Formula, Space group, Case, Theory, Remark, Result, experimental value
MnFeAs, P-62m, under biaxial strain of +1.5% in the (10-10) plane, DFT-PBE, doubtful: the result may have an error that comes from the set-up or the analysis, mean distance to the closest neighbouring atom 2.431 Å, -
BiVO4, P4/nbm, +1.6% uniaxial strain along [100], vdW-DF, -, theoretical lowest direct band-gap energy E_dir 1.480 eV, -
tetragonal strontium carbide, -, -, DFT-PBEsol, -, average volume per atom 18.4 Å³ per atom, volume = 19.09 Å³/atom (diffraction)
Cd3SnS2Se2, P3m1, -, PBEsol+U, -, electron effective mass m* 0.21 m_0, -